Co3Mn [P-6m2] | DFT-PBEsol (remark: doubtful) | mass density: 9.495 g/cm3 | mean nearest-neighbour (NN) spacing: 2.401 angstrom | lattice constant a: 2.447 angstrom | lattice parameter c: 7.813 angstrom | average distance from the Mn site to its 12 nearest neighbors: 2.420 angstrom
MnS (manganese sulfide) [I-4m2] | hybrid DFT (HSE06) | cell volume per atom: 22.2 Å3/atom [experiment: MnS (F-43m): volume = 21.95 Å³/atom (diffraction)]
SrPbBi2 [P4/mmm] | hybrid DFT (HSE06) | computed electronic band gap: 0.00 eV
Ir2SnB2 [I4/mmm] | DFT (r2SCAN) | cell volume per atom: 13.0 Å3/atom
AgInTe2 (silver indium telluride) [P3m1], (0001) biaxial strain, ε = +0.8% | DFT-PBEsol | DOS within ~0.2 eV of E_F: 0.172 states/eV per atom | Fermi-surface average of v_F: 2.881 10⁵ m/s | E_strained − E_unstrained: 1.058 meV atom⁻¹ | mean biaxial stress (tension positive): 0.627 GPa
Rh4NiPdZn6 [I4/mmm] | DFT (r2SCAN) | lattice constant a: 4.226 angstrom | lattice parameter c: 17.74 angstrom | mass density: 10.16 g/cm3 | mean nearest-neighbour (NN) spacing: 2.569 angstrom
La2MnCo3As4 [P-4m2] | PBEsol+DMFT | largest long-lived d-shell local moment in the paramagnetic state: 3.357 μB | max. instantaneous d moment: 3.542 μB
MoFeIr2 [P4/mmm], +2.4% strain along the [001] axis, no transverse cell relaxation | DFT (r2SCAN) | mean nearest-neighbour (NN) spacing: 2.673 angstrom | min. Mo–1NN distance: 2.673 angstrom | maximum first-shell Mo–neighbour separation r_max: 2.703 angstrom